Calculated properties

Crystal; Space group; Method; Spin moment of Fe [μB]; experimental value
Fe3Al; Fm-3m; vdW-DF3-opt2; 2.37; ordered moment = 2.18 μB (for Fe)
ε-FeSi; P213; r²SCAN+D3; 0.00; -
CuAl2-type iron digermanide; -; BEEF-vdW; 1.71; ordered moment = 1.2 μB (for Fe)
PbFeO(BO3); Pnma; DFT-PBE; 3.51; -